- CdI2-type silicon(IV) sulfide in P3̄m1, #164: MACE-MPA-0+D3(BJ) (machine-learned potential) volume per atom 18.1 Å³/atom [lab value: SiS2 (I-42d): volume = 21.34 Å³/atom (diffraction)]
- SmCo2P2 in I4/mmm: PBEsol volume per atom 13.9 Å³/atom
- RhNi₃ in Pmmn, #59: PBEsol calculated bandgap energy 0.00 eV
- MnCu2Ga in Fm-3m, started as Fm-3m: HSE06 net magnetic moment μ 1.02 μB per atom
- Ni2In-type barium difluoride, at 12 GPa: LDA volume per atom 13.9 Å³/atom [lab value: BaF2 (Fm-3m) at ambient pressure: volume = 19.86 Å³/atom (diffraction)]
- EuPdRuGe2 in I-4m2: PBEsol density 9.291 g cm⁻³, mean nearest-neighbor separation 2.607 Å, lattice parameter along the a axis 4.136 Å, cell length c 10.55 Å, avg. NN distance at the Eu site (16 neighbors) 3.278 Å
- HgGe₂O₅ in P1̄, #2: HSE06 calculated min. direct gap 2.983 eV
- W₄S₆TeSe in P1, #1: HSE06+D3(BJ) calculated bandgap energy 1.46 eV
- NiAs-type PtSn in P63/mmc, +1.5% biaxial strain in the (11-20) plane: PET-OMat-S (machine-learned potential) ΔE vs. the undeformed cell 4.644 meV atom⁻¹, average in-plane normal stress (+ tensile, − compressive) 2.275 GPa
- Ba₅As₃ in P6₃/mcm, #193, +3% biaxial strain in the (0001) plane: r2SCAN out-of-plane strain ε_⊥ for the (0001) orientation -3.202 %
- ZrSn₂O₆ in P3̄1m, #162: MACE-MPA-0 (machine-learned potential) E_form -2.29 eV/atom
- AgCuHgSnTe₄ in I4̄, #82, +3% uniaxial strain along [100]: HSE06 calculated min. direct gap 0.178 eV